Simulation summary

compound	space group	system	expt.	method	result
Nb4AsP3	C2	+0.75% biaxial strain in the (001) plane	-	GGA-PBEsol	frequency of the lowest Γ-point optical mode (negative values denote imaginary frequencies) 145.0 cm^-1
Ba₃SrBi₂In₂S₁₀	Cm	-	-	GGA-PBEsol	formation energy from the elements -1.31 eV atom⁻¹
CaMgAgAlS₄	I4̄	-	-	GGA-PBEsol	longitudinal acoustic velocity (polycrystalline average) 5.020 km s⁻¹; polycrystalline shear wave velocity 2.016 km s⁻¹; θ_D from elastic constants 238.1 K
TiMoN₂ (titanium molybdenum nitride)	Amm2	-	-	r2SCAN+D3(BJ)+SOC	density of states within about 0.2 eV of the Fermi energy 0.220 states/eV per atom
GaAlB₂P₄	Cm	-	-	GGA-PBEsol	electron effective mass 0.37 m_e
NaLaTe₂ (sodium lanthanum telluride)	R3̄m	-	-	PBEsol+D3(BJ)	electron effective mass 0.40 m_e
Mg2Cd3S4Se	Imm2	-0.75% biaxial strain in the (001) plane	-	GGA-PBEsol	frequency of the lowest Γ-point optical mode (negative values denote imaginary frequencies) 37.85 cm^-1; ε_∞ (isotropic average) 5.479; mean long-wavelength refractive index 2.341
LiCu₂BiS₄ (lithium copper bismuth sulfide)	I4̄2m	-1.5% biaxial strain in the (001) plane	-	r²SCAN	lattice parameter along the a axis 5.421 Å; c 11.25 Å; theoretical density 4.734 g/cm^3; average nearest-neighbor distance ⟨d_NN⟩ 2.330 Å; shortest Li–neighbor distance in the first coordination shell 2.403 Å; maximum first-shell bond length around lithium 2.403 Å
cubic CdS	F4̄3m	+1% uniaxial strain along [001]	unstrained CdS (F-43m): volume 24.81 Å³/atom (diffraction)	r2SCAN+D3(BJ)	atomic volume 25.0 Å3/atom
La4Pd3O8	I4/mmm	+0.8% biaxial strain in the (001) plane	-	r²SCAN	lattice parameter along the a axis 4.173 Å; c 25.58 Å; theoretical density 7.478 g/cm^3; average nearest-neighbor distance ⟨d_NN⟩ 2.235 Å; shortest O–neighbor distance in the first coordination shell 2.086 Å; maximum first-shell bond length around oxygen 2.405 Å
AlGa₃C₂O₂	Fmm2	-	-	GGA-PBEsol	atomic volume 11.9 Å3/atom
Y₃Sc₂InN₆ (yttrium scandium indium nitride)	C2/m	+3.6% uniaxial strain along [010], other dimensions held	-	r²SCAN	frequency of the lowest Γ-point optical mode (negative values denote imaginary frequencies) -147.9 cm^-1
TlGaAl₃As₅ (thallium gallium aluminum arsenide)	Imm2	-	-	r²SCAN	theoretical density 5.004 g/cm^3; average nearest-neighbor distance ⟨d_NN⟩ 2.484 Å; lattice parameter along the a axis 4.086 Å; lattice constant b 4.087 Å; c 29.00 Å; ⟨d_NN⟩ (Tl site, 4-fold coordination) 2.660 Å
Sc₄AsSb₂Bi	P2/m	-1.2% biaxial strain in the (001) plane	-	GGA-PBEsol	frequency of the lowest Γ-point optical mode (negative values denote imaginary frequencies) 65.89 cm^-1
KNaLiVTe₄	I4̄	-	-	r²SCAN	frequency of the lowest Γ-point optical mode (negative values denote imaginary frequencies) 33.90 cm^-1
TaCu	P-6m2	on the lattice of TaAl	-	HSE	calculated band gap E_g 0.00 eV